Simulation summary

Crystal & Symmetry & System & Method & Remark & Result & experiment \\
\hline
Hf3N4 & I-43d & - & PBE0@PBE & - & theoretical band gap 3.67 eV & Hf3N4 (cubic Th3P4 type, I-43d): band gap = 1.8 eV (nearly direct; spectroscopy combined with theory, soft X-ray spectroscopy) \\
ZrSi5N8 & I-4 & - & PBE & doubtful: the cell is unstable against strain in DFT & elastic constant C11 220.3 GPa; elastic constant C12 289.9 GPa; elastic constant C13 173.8 GPa; elastic constant C33 254.2 GPa; elastic constant C44 112.4 GPa & - \\
AgCs₅Se₃ & No. 189 & - & PET-OMat-S (machine-learned potential) & without LO-TO splitting & top optical phonon 140 cm-1 & - \\
2H-GeSi & - & - & PW91 & without LO-TO splitting & top optical phonon 399 cm-1 & Si0.5Ge0.5 (diamond-type random alloy, Fd-3m): highest zone-centre phonon = 490 cm⁻¹ (film, 300 K, Raman scattering) \\
rutile WO2 & P42/mnm & - & r²SCAN & - & lowest optical phonon at the zone centre (negative if imaginary) 132.1 cm⁻¹ & - \\
BiO₃Ru & No. 161 & under biaxial strain of +1% in the (112̄0) plane & PBEsol & - & lattice constant c 12.53 Å; density 10.01 g/cm³; mean distance to the nearest neighbour 2.097 Å; shortest distance from Bi to its first shell of neighbours 2.345 Å; longest distance from Bi to its first shell of neighbours 2.455 Å; strain normal to the (11-20) plane -1.118 % & - \\
Nb₂O₆PbSr & No. 121 & - & PBE & - & theoretical band gap 0.00 eV & - \\
zirconium nitride bromide & No. 59 & under biaxial strain of +0.8% in the (001) plane & PBE+D3(BJ) & - & energy relative to the unstrained cell 1.549 meV/atom; mean in-plane stress, positive in tension 1.505 GPa & - \\
Li2CdZnF6 & R3 & -1.5% biaxial strain in the (11-20) plane, other dimensions held & HSE06@PBE & - & theoretical band gap 6.35 eV & - \\
zinc metavanadate & No. 5 & under biaxial strain of +0.75% in the (001) plane & PBE & - & mean electron mass 3.85 m_e & - \\
MgO₃Zn₂ & No. 36 & - & PBEsol & doubtful & hole mass (harmonic mean over directions) 0.795 m_e & - \\
PdIn & Pm-3m & - & r²SCAN & - & bulk modulus 133 GPa & - \\
B₃In₂N₃P₂ & No. 8 & - & PET-OMat-S (machine-learned potential) & without LO-TO splitting & top optical phonon 1016 cm-1 & - \\
OPb₆Te₅ & No. 12 & under biaxial strain of -1.2% in the (001) plane & PBE & - & volume 32.5 Å³/atom & - \\
CoCu & No. 156 & under biaxial strain of +1% in the (0001) plane & PBE & - & net moment 0.81 μB/atom & - \\
ScCu2InO4 & P2/m & -0.5% biaxial strain in the (001) plane & PBE & - & mean electron mass 0.64 m_e & - \\
hcp aluminum & - & - & PBE & - & volume 16.5 Å³/atom & Al (Fm-3m): volume = 16.60 Å³/atom (diffraction) \\
Se₇TeW₄ & No. 156 & +2% (0001) biaxial strain, out-of-plane dimension fixed & PBE+D3(BJ) & - & energy relative to the unstrained cell 10.95 meV/atom; mean in-plane stress, positive in tension 4.204 GPa & - \\
Hf₂S₅TeZr & No. 156 & under biaxial strain of +0.8% in the (0001) plane & vdW-DF & - & density of states within about 0.2 eV of the Fermi level 0.146 states/eV per atom & - \\
cubic lanthanum titanium trioxide & - & - & PBEsol & - & energy of formation -3.33 eV/atom & - \\
HfNbO₄ & No. 14 & - & LDA & doubtful & density of states within about 0.4 eV of the Fermi level 0.499 states/eV per atom & - \\
CdCl₆Pb₂ & No. 139 & - & LDA & - & energy of formation -1.13 eV/atom & - \\
L12 GaPt₃ & - & in the unit cell of Pt₃Al & PBEsol & - & elastic constant C44 120.3 GPa; Poisson's ratio (Hill average) 0.333; longitudinal speed of sound in a polycrystal 4.634 km/s; transverse speed of sound in a polycrystal 2.319 km/s; elastic Debye temperature 317.4 K & - \\
tetragonal barium titanate & - & -4.5% [001] uniaxial strain & LDA & doubtful & hole mass (harmonic mean over directions) 1.157 m_e & - \\